Computed values

Task: estimate the DFT (PBE) result for cubic GeIn (Pm-3m) (fixed PdIn cell).
Answer: density of states within about 0.2 eV of the Fermi level 0.455 states/eV per atom and mean Fermi velocity 13.54 10⁵ m/s

Task: estimate the HSE06@PBE result for PtLi₂Cl₆ (Fm3̄m).
Answer: calculated smallest direct gap 2.920 eV

Task: estimate the DFT (PBEsol) result for orthorhombic Ba<sub>2</sub>PdO<sub>3</sub> (barium palladium oxide) (Immm).
Answer: density 6.999 g/cm³, mean distance to the nearest neighbour 2.231 Å, lattice constant a 3.808 Å, lattice constant b 4.066 Å, lattice constant c 13.15 Å and mean distance from the Ba site to its 7 nearest neighbours 2.739 Å
In the lab, Ba2PdO3 (Immm) shows a = 3.836, b = 4.08, c = 13.335 Å (diffraction, on the paper's own axes).

Q: What does GFN1-xTB (tight binding) give for AlAs (aluminum arsenide)?
A: The volume is 21.7 Å³ per atom.
In experiments on it, the volume is 22.67 Å³/atom (diffraction).